GeSi5 [No. 156] | WC | formation enthalpy: 0.0 eV/atom
α-CaF2 | DFT (PBEsol) | bulk modulus B0: 84 GPa [expt.: bulk modulus = 84 GPa]
TiNi3GeSi3 [Pm], +3% biaxial strain in the (001) plane | DFT (PBE) | theoretical energy band gap: 0.0 eV
TaNb2VO10 (tantalum niobium vanadium oxide) [No. 81] | PW91 | theoretical energy band gap: 2.2 eV